First-principles data

Mo2S3Te (P3m1, #156) | B3LYP | calculated band gap Eg 1.09 eV
Ga2HgS4 (Aem2, #39) | DFT (r2SCAN) | ρ_calc 4.870 g/cm3 | mean nearest-neighbour distance 2.303 Å | length of lattice vector a 7.868 Å | cell length b 7.690 Å | unit-cell edge length c 10.56 Å [expt.: Ga2HgS4 (defect chalcopyrite, I-4): density = 5 g/cm³]
AlGaSeS (P3m1, #156), under biaxial strain of +1.2% in the (0001) plane | PBE+D3(BJ) | static relative permittivity 8.9
CsCl-type ZnAu | DFT (LDA) | average volume per atom 14.9 Å3/atom [expt.: volume = 15.58 Å³/atom (diffraction)]
Ga3Zr (I4/mmm, #139), lattice fixed to that of TaGa3 | PET-MAD-S 1.6 (machine-learned potential) | frequency of the lowest Γ-point optical mode (negative values denote imaginary frequencies) 57.21 cm-1
MgLi4 (C2/m, #12), under biaxial strain of +3% in the (001) plane | rSCAN | DOS near EF (about ±0.2 eV) 0.465 states/eV per atom
rock-salt GaN (Fm-3m, #225) | MACE-MPA-0 (machine-learned potential) | Voigt–Reuss–Hill shear modulus 113.5 GPa | VRH Young's modulus 286.9 GPa | elastic modulus C11 285.8 GPa | elastic modulus C12 160.4 GPa | elastic modulus C44 168.9 GPa | Poisson's ratio (Hill) 0.264 [expt.: GaN (P63mc): shear modulus = 123 GPa (isotropic average of measured elastic constants), Young's modulus = 290 GPa, Poisson's ratio = 0.183 (298 K)]
Li2ScTaS4 (P2/m) | DFT-PBE | mean bond length between the S site and its 6 nearest neighbours 2.572 Å
ScAlN2 (P4/mmm), +3% biaxial strain in the (100) plane, other dimensions held | DFT-PBE | calculated direct gap Eg,dir 0.719 eV
Pd3Co5Si2Ge2 (Pmm2, #25), at 1.5 gigapascals | DFT-PBE | distance from cobalt to the furthest atom in its first coordination sphere 2.817 Å | relative volume change -0.814 %
TaYO4 (I-4m2, #119), under biaxial strain of +0.8% in the (001) plane | DFT (r2SCAN) | average volume per atom 14.8 Å3/atom [expt.: unstrained TaYO4 (P2/c): volume = 12.21 Å³/atom (diffraction)]
Al5GaP6 (Cm, #8) | DFT-PBEsol (remark: doubtful) | electron effective mass 0.32 mₑ
Mn2CsP2 (I4/mmm, #139) | DFT-PBE | average volume per atom 21.6 Å3/atom [expt.: volume = 23.87 Å³/atom (diffraction)]
PdRuGeSi (P21, #4) | DFT-PBEsol | calculated band gap Eg 0.00 eV
Fe6ScGe6 (P6/mmm, #191) | DFT-PBE | average volume per atom 13.7 Å3/atom [expt.: volume = 13.66 Å³/atom (diffraction)]
LiAuCl2 (P3m1) | rSCAN | electron effective mass 0.37 mₑ
Hf3PbBa2O9 (P4/mmm, #123), at 5 gigapascals | LAK (remark: doubtful) | directional harmonic mean hole mass ⟨1/mh*⟩⁻¹ 1.601 mₑ
Pt6NiSi (P4/mmm, #123) | DFT-PBE | DOS near EF (about ±0.4 eV) 1.108 states/eV per atom
NiFeGe2 (Pmc21, #26) | rSCAN | DOS near EF (about ±0.2 eV) 0.543 states/eV per atom | electron spin polarization in an energy window around EF -48.53 % | largest local magnetic moment (spin contribution) 1.971 μB
2H-InCuO2 (P63/mmc, #194), under biaxial strain of +1.6% in the (11-20) plane | DFT-PBEsol | calculated direct gap Eg,dir 0.552 eV
wurtzite MgTe (P63mc), at 2 GPa | DFT-PBEsol | average volume per atom 31.7 Å3/atom [expt.: MgTe (P63mc) at ambient pressure: volume = 32.42 Å³/atom (diffraction)]
AgLuPF (R3m, #160) | DFT-PBE | length of lattice vector a 4.143 Å | unit-cell edge length c 13.75 Å | ρ_calc 8.110 g/cm3 | mean nearest-neighbour distance 2.451 Å
Au3Ga (Pm-3m) | DFT (LDA) | heat of formation -0.06 eV atom⁻¹
HgMgTe2 (P3m1, #156) | r²SCAN+D4 (remark: without LO-TO splitting) | highest Γ-point phonon frequency 247 cm-1
cassiterite (SnO2) | PET-OMat-S (machine-learned potential) | average volume per atom 12.6 Å3/atom [expt.: volume = 11.92 Å³/atom (diffraction)]
SnCdSe2 (P-6m2, #187) | DFT (LDA) | DOS near EF (about ±0.2 eV) 0.215 states/eV per atom
TaLaO4 (P-4m2, #115) | DFT-PBEsol | calculated direct gap Eg,dir 2.549 eV
α-Ti3Au (Pm-3m, #221) | WC | DOS near EF (about ±0.2 eV) 1.573 states/eV per atom
SnPbCl4 (R-3m, #166) | DFT-PBE | heat of formation -1.11 eV atom⁻¹
MgSe2O5 (C2/c, #15), uniaxial [001] strain of +1.2% | DFT-PBEsol | length of lattice vector a 7.936 Å | cell length b 10.64 Å | unit-cell edge length c 5.641 Å | ρ_calc 4.084 g/cm3 | mean nearest-neighbour distance 1.757 Å | shortest Mg–X distance (X in the first shell) 2.077 Å
Sc2AlIn3N6 (C2/m), +3.38% shear strain between [100] and [010] | GW (G0W0 from PBEsol) | calculated direct gap Eg,dir 2.995 eV
NiTiSi (F-43m, #216) | DFT-PBEsol | electron effective mass 0.85 mₑ